ScFeSi (Pnma) | r2SCAN | spin-spiral energy gain over the lowest collinear state: 0.0 meV per magnetic atom | twist rate of the spin spiral: 0 ° per nm | angle away from parallel or antiparallel alignment for the spiral's nearest rotating spins: 0.00 ° | fractional lowering of the spin-twist energy by competing exchange: 15 %
LuFeO3 (P63cm) | r²SCAN+U | cell volume per atom: 12 Å³ per atom; vs expt.: LuFeO3 (Pnma): volume = 10.94 Å³/atom (diffraction)
BiGeSbO6 (P312) | r2SCAN | bulk modulus: 159 GPa
anatase-type zirconia (I41/amd) | r2SCAN | modulus of rigidity: 40 GPa; vs expt.: ZrO2 (monoclinic, P21/c): shear modulus = 97 GPa (polycrystal, extrapolated to zero porosity)
SnV2O5 (Cmcm) | r²SCAN+U+rVV10 | E_form: -2.3 eV per atom
Sn2MoO7 (P1) | r²SCAN+rVV10 | cell volume per atom: 12 Å³ per atom
MgInAlSiAs4 (I-4) | HSE06 | cell volume per atom: 24 Å³ per atom
MnFe6In3GaGeO18 (Pnn2) | r²SCAN+U | volumetric mass density: 5.75 g/cm^3 | energy above the lowest-energy combination of other phases: 63 meV atom⁻¹
Si(BF4)2F2 (I-4m2) | r2SCAN | magnetic moment per atom: 0.0 Bohr magnetons per atom
hexagonal Mn3Sn | r2SCAN | largest atomic magnetic moment: 3.90 μB | volume magnetization μ0M: 0.00 T | absolute value of the spin polarization at EF: 0.00 % | FM stabilisation energy against the most favourable competing order: -37 meV per magnetic atom; vs expt.: ordered moment = 2.54 μB (single crystal, for Mn, single-crystal neutron diffraction at 300 K)
ordered Ga1.5Al0.5O3 (P-1) | r2SCAN | theoretical direct band gap: 3.50 eV; vs expt.: Ga1.5Al0.5O3 (alloy, monoclinic beta, C2/m): band gap = 5.15 eV (film, XPS energy loss onset)
LiBe4H4(BH4)5(100) surface (I-4) | r2SCAN (remark: perhaps lowered by a distortion) | surface energy σ: 0.1 J m-2
KCuVF7 (C2/c) | r²SCAN+U | cell volume per atom: 14 Å³ per atom
BaGa2TiO6 (R3m) | r2SCAN | energy above the lowest-energy combination of other phases: 23 meV atom⁻¹
Zr2Mn3Al (R-3m) | r2SCAN | cell volume per atom: 17 Å³ per atom
ThMnFeAl2 (I-4m2) | r2SCAN | cell volume per atom: 19 Å³ per atom
TiNb2O4 (P1) | r²SCAN+U | magnetic moment per atom: 0.0 Bohr magnetons per atom
V2CN (P63/mmc) | r2SCAN | E_form: -0.9 eV per atom
MgAlH5(10-2) surface (P21/c) | r2SCAN | surface energy σ: 0.4 J m-2
SrCaAgF5 (R-3m) | r2SCAN | cell volume per atom: 15 Å³ per atom
LiAg3Hg2Ge2Te8 (P-4) | r²SCAN+rVV10 | E_form: -0.2 eV per atom
Gd3Ni2Pb (Pnma) | r2SCAN | largest atomic magnetic moment: 7.20 μB | volume magnetization μ0M: 1.85 T | absolute value of the spin polarization at EF: 4 % | FM stabilisation energy against the most favourable competing order: 16 meV per magnetic atom
Ge3S5 (P21/c) | r²SCAN+rVV10 | cell volume per atom: 24 Å³ per atom
Sr2RuO5 (P21/c) | HSE06 | theoretical band-gap energy: 2.6 eV